Simulation summary

[r²SCAN+SOC] tetragonal Au4Ag4Ge (I4/mmm): average DOS within approximately ±0.2 eV of the Fermi level = 0.289 states/eV per atom
[r²SCAN-L] tetragonal MgAu4P2 (P42/mnm) (remark: doubtful: it includes the strain energy of another functional's geometry): formation enthalpy = 0.03 eV/atom
[HSE06] orthorhombic Ag12Ga3Au (Fmm2): theoretical bandgap energy = 0.00 eV
[HSE06] monoclinic zinc antimonate (C2/m), under 15 GPa pressure: theoretical bandgap energy = 2.71 eV; vs expt.: ZnSb2O6 (P42/mnm) at ambient pressure: band gap 3.31 eV (single crystal, 295 K, UV-vis absorption edge)